Simulation summary

PBEsol run on AlGaCa6, (100)-oriented slab, thickness ≈ 13 Å, indexed as {110} in the underlying tetragonal cell, Zn substituted for the outermost Al finished: vacuum work function = 2.91 eV
optB88-vdW run on Ca2Rh3Zn (space group R-3m), neutral Rh-on-Zn antisite, 24-atom cell finished: density of electronic states g(E) within roughly 0.4 eV on either side of the Fermi level = 0.766 states/eV per atom
r2SCAN run on Ni3CuSr2Sb4 (space group P-4m2), C_i^0 center, supercell size: 30 atoms finished: greatest distance moved by any host atom = 0.338 Å
PBEsol run on cubic tricobalt tetraoxide, O_i^0 center, supercell size: 28 atoms finished: greatest distance moved by any host atom = 0.658 Å
TASK run on (010)-oriented calcium zirconium oxide surface (space group Cmcm), 5.2 Å thick layer (remark: doubtful) finished: calculated bandgap energy = 2.73 eV
optB88-vdW run on orthorhombic perovskite strontium stannate (space group Pnma), In_Sn center, In doping level: 25% (remark: doubtful: the moment doesn't fit the electron count, so bands are partly filled on this k-mesh) finished: calculated maximum gap around the Fermi energy = 2.243 eV, calculated HOMO-LUMO gap = 0.000 eV [observed: undoped SrSnO3 (Pnma): band gap = 3.9 eV (powder, 295 K, UV-Vis-NIR reflectance)]
PBEsol run on MgCu4In (space group F-43m), Zn substituting for In, 1 in 4 finished: energy of substitution = 0.40 eV
PBEsol run on Ga2Al3N3As2 (space group C2) finished: E_form = -0.57 eV per atom
r²SCAN-L run on Rh3Ti4 (space group R-3), C_i^0 center, supercell size: 28 atoms finished: density of electronic states g(E) within roughly 0.4 eV on either side of the Fermi level = 0.989 states/eV per atom
r²SCAN+D4 run on In2MgSe2Te2 (space group C2) (remark: doubtful: it includes the strain energy of another functional's geometry) finished: E_form = -0.76 eV per atom
r2SCAN run on (110)-oriented MnNb4Ta3 surface (space group P4/mmm), 4.5 Å thick layer (remark: doubtful: the cells may be in different spin or electronic states, so their differences needn't come from the stated change) finished: γ_surf = 2.24 J/m^2
r²SCAN+rVV10 run on (100)-oriented OsCeSi3 surface (space group I4mm), 12.5 Å thick layer (remark: doubtful: it includes the strain energy of another functional's geometry) finished: γ_surf = 1.81 J/m^2
r2SCAN run on Os2LaB2 (space group Fddd), C_B center, site fraction 1/12 finished: density of electronic states g(E) within roughly 0.4 eV on either side of the Fermi level = 0.360 states/eV per atom
r2SCAN run on YLa2Mg (space group P4mm), Ta_Y center, site fraction 1/8 finished: lattice constant a = 3.716 Å, cell parameter along the c axis = 9.227 Å, average distance from the dopant site to its 12 nearest neighbors = 3.376 Å, ΔV/V (per-atom volumes) = -2.886 %
HSE06 run on Pd4NiIr4 (space group Imm2) finished: E_form = 0.18 eV per atom
LDA run on (110)-oriented Al2ScLa surface (space group P4/mmm), 10.0 Å thick layer (remark: doubtful: it includes the strain energy of another functional's geometry) finished: γ_surf = 1.21 J/m^2
r2SCAN run on Al6NiCu4Co (space group P2/m) finished: theoretical density = 5.975 g/cm³, average nearest-neighbour interatomic distance = 2.492 Å, lattice constant a = 6.477 Å, unit cell dimension b = 2.948 Å, cell parameter along the c axis = 8.192 Å, conventional-cell β = 108.5 deg
PET-OMat-S (machine-learned potential) run on GdNi4As2 (space group P42/mnm), (100) surface, 14.4 Å film finished: γ_surf = 1.95 J/m^2
WC run on A15 SnMo3 (space group Pm-3n), As_Sn center, As doping level: 12.5% finished: density of electronic states g(E) within roughly 0.4 eV on either side of the Fermi level = 0.588 states/eV per atom
PBEsol run on Sc4Y3N7 (space group R-3m), Y_Sc^0 center (site 1 of 2), supercell size: 42 atoms (remark: doubtful: it relaxed to a cell whose proportions differ from the given one's by over 8%) finished: calculated HOMO-LUMO gap = 0.000 eV
optB88-vdW run on (100)-oriented Zn4Pd2Y surface (space group P4_2/mnm), 7.3 Å thick layer finished: vacuum work function = 4.34 eV
MS0 run on (110)-oriented WTaSi4 surface (space group P4/mmm), 6.8 Å thick layer finished: vacuum work function = 4.23 eV
r²SCAN+rVV10 run on LaYAl2 (space group Fm-3m), Ni substituting for Al, 1 in 16 finished: density of electronic states g(E) within roughly 0.4 eV on either side of the Fermi level = 0.494 states/eV per atom
r2SCAN run on In2NP (space group P3m1), Ge_In center (site 2 of 6), site fraction 1/18 finished: calculated HOMO-LUMO gap = 0.000 eV